Computed values

Calculations on a (001) film of MgPt2Al (about 10 Å thick (on the ordered crystal's own axes)) with DFT-PBEsol yield a lattice parameter a of 4.909 Å, a unit-cell parameter b of 4.945 Å, a mean nearest-neighbour distance of 2.552 Å and a separation of the outermost nuclei along the surface normal of 8.667 Å.
Calculations on Ru3IrO8 (space group P2/m) with DFT (LDA) yield a lattice parameter a of 4.422 Å, a unit-cell parameter b of 3.094 Å, a lattice constant c of 8.856 Å, a density ρ of 8.544 g/cm^3, a mean nearest-neighbour distance of 1.918 Å and a β (conventional cell) of 90.03 °.
Calculations on WN (space group P63mc) with DFT (LDA) yield a lattice parameter a of 2.872 Å, a lattice constant c of 6.356 Å, a density ρ of 14.47 g/cm^3, a mean nearest-neighbour distance of 1.974 Å and a smallest interatomic separation of 1.974 Å. Experimentally, WN (hexagonal, P-6m2) has a density of 15940 kg/m³.
Calculations on alpha-molybdenum disilicide (space group I4/mmm) with DFT-PBEsol yield a lattice parameter a of 3.194 Å and a lattice constant c of 7.829 Å. As measured, it has a = 3.205, c = 7.845 Å (C11b).
With PBE+D3(BJ), we obtain for 1T-titanium diselenide (space group P-3m1) a lattice parameter a of 3.482 Å, a lattice constant c of 5.862 Å, a density ρ of 5.552 g/cm^3, a mean nearest-neighbour distance of 2.540 Å and an average spacing between neighboring layers of 5.862 Å. When TiSe2 (P-3m1) is measured, a = 3.536, c = 6.021 Å (powder X-ray diffraction) and the density is 5.26 g/cm³ (hexagonal).
Calculations on a Ga-for-Zn substitution (Ga_Zn) in Mg3ZnO4 (space group P4/mmm) (1/4 substitution) with DFT-PBE yield a lattice parameter a of 3.035 Å, a lattice constant c of 8.599 Å, a mean dopant–neighbour distance over the 6 closest atoms of 2.102 Å and an atomic volume change ΔΩ/Ω0 of 1.570 %.
Calculations on CoAgSn2 (space group Pmn21) with DFT-PBEsol yield a lattice parameter a of 3.876 Å, a unit-cell parameter b of 6.252 Å, a lattice constant c of 6.076 Å, a density ρ of 9.119 g/cm^3, a mean nearest-neighbour distance of 2.594 Å and a smallest interatomic separation of 2.545 Å.
Calculations on a Li-for-Ge substitution (Li_Ge) (site 1 of 2) in ScGe2SbTe5 (space group P3m1) (12.5% Li doping) with rVV10 yield a lattice parameter a of 4.255 Å, a lattice constant c of 17.44 Å, a mean dopant–neighbour distance over the 6 closest atoms of 3.013 Å and an atomic volume change ΔΩ/Ω0 of -0.448 %.